Simulation summary

Crystal, Space group, System, measured, Method, Remark, Result
cotunnite (PbCl2), -, (010) in-plane biaxial strain of +1.2%, -, PET-OMat-S (machine-learned potential), -, "strain energy per atom 0.445 meV atom⁻¹; average in-plane normal stress (+ tensile, − compressive) 0.194 GPa"
Heusler InAu2Yb, -, -, -, PBEsol, -, density ρ 14.23 g/cm^3
CdPb3S4, Pmmm, (001) in-plane biaxial strain of +2%, -, revPBE, -, mean atomic volume 26.9 Å3/atom
Pt3NiAl4, R3, +3% uniaxial strain along [11-20], -, PBE, -, mean atomic volume 14.5 Å3/atom
SnWO5, Pm, +2.25% biaxial strain in the (010) plane, -, PBE0@PBE, -, calculated E_g^dir 4.120 eV
ordered Hf0.5Zr0.5NBr, -, "ultrathin sheet, uniaxially strained in-plane by +3%, normal to a shortest lattice vector", -, r²SCAN, -, m_h* (harmonic average over directions) 1.341 mₑ
ordered InP0.2As0.4Sb0.4, Cm, (010) in-plane biaxial strain of -1.2%, -, PET-OMat-S (machine-learned potential), -, "strain energy per atom 2.579 meV atom⁻¹; average in-plane normal stress (+ tensile, − compressive) -1.101 GPa"
NaCl-type LaSb, -, "(001) in-plane biaxial strain of +1.5%, no out-of-plane cell relaxation", -, revPBE+D3(BJ)-ATM, doubtful, density of states within about 0.2 eV of the Fermi energy 0.135 states/eV per atom
19H-SiC, -, "(11-20) in-plane biaxial strain of +2.25%, no out-of-plane cell relaxation", -, r²SCAN, -, average nearest-neighbour interatomic distance 1.904 angstrom; minimum first-shell coordination distance d_min of C 1.903 angstrom; d_max from C to its first coordination shell 1.933 angstrom
TiCa2GeO6, R3, -, -, PBE, -, density ρ 4.024 g/cm^3; average nearest-neighbour interatomic distance 1.986 angstrom; a-axis lattice constant 5.289 angstrom; length of lattice vector c 15.16 angstrom; average nearest-neighbor distance at the 6-coordinate Ca site 2.376 angstrom
Ba2TiSnO6, P4mm, -1.5% uniaxial strain along [110], -, PBEsol, -, mean atomic volume 13.4 Å3/atom
ordered Hf0.25Zr0.25Ti0.5S2, Pm, -, -, GW (G0W0@PBE), -, calculated E_g^dir 1.309 eV
ZnAu, R-3m, -, ZnAu (Pm-3m): volume = 16.23 Å³/atom (diffraction), LDA, -, mean atomic volume 15.2 Å3/atom
CaIrO3, Cmcm, +0.5% biaxial strain in the (001) plane, "unstrained CaIrO3 (Cmcm): saturation moment per atom = 0.008 μB (polycrystal, 5 K, SQUID magnetometry)", RPBE, -, magnetic moment 0.10 Bohr magnetons per atom
SnZnO2, P4/nmm, -, -, MACE-MPA-0 (machine-learned potential), doubtful: it includes the strain energy of another functional's geometry, formation energy from the elements -1.31 eV/atom
Pt5La, P6/mmm, -, -, rev-vdW-DF2, doubtful: it includes the strain energy of another functional's geometry, formation energy from the elements -0.74 eV/atom
TiO2, P42/nmc, -, "TiO2 (anatase, I41/amd): smallest direct gap = 3.5 eV", PBE, -, calculated E_g^dir 2.495 eV
wurtzite CdS, P63mc, -, electron mass = 0.2 m_e (300 K), PBEsol, -, effective mass of electrons 0.12 mₑ
MgCo6Ge6, P6/mmm, +0.5% biaxial strain in the (10-10) plane, -, PBEsol, -, "density of states within about 0.4 eV of the Fermi energy 0.580 states/eV per atom; strain energy per atom 0.806 meV atom⁻¹; average in-plane normal stress (+ tensile, − compressive) 1.944 GPa"
NiAg2PtSi4, Pm, -, -, PBE, -, average nearest-neighbor distance at the 10-coordinate Ag site 2.925 angstrom
InGa2As3, I-4m2, -1.2% biaxial strain in the (001) plane, -, GFN1-xTB (tight binding), -, lowest optical phonon frequency at Γ (imaginary shown as negative) 31.75 cm^-1
Ge2SSe, -, sheet, -, LDA, doubtful, ionization energy 4.87 eV
SnSiO4, P2, +1% biaxial strain in the (001) plane, -, rigid-ion Morse (force field), -, mean atomic volume 16.3 Å3/atom
ReMoS2Te2, P3m1, -, -, PBE+D3(BJ), -, mean atomic volume 20.2 Å3/atom